Formula; Space group; System; Functional; Calculated energy gap [eV]; experiment
Sc2InAlN4; P2/m; -; HSE06; 2.6; -
1T-TiSe₂; -; +4.5% shear strain between [1-100] and [0001]; LDA; 0.0; unstrained TiSe2 (P-3m1): band gap = 0.07 eV
GaAl₆BN₈; P4̄m2, No. 115; -; HSE06; 4.5; -
Cs₃Bi₂Br₉; P3̄m1, No. 164; +3% biaxial strain in the (0001) plane, other dimensions held; DD-r2SCANH; 4.5; Cs3Bi2Br9 (P-3m1): band gap = 2.56 eV (undoped)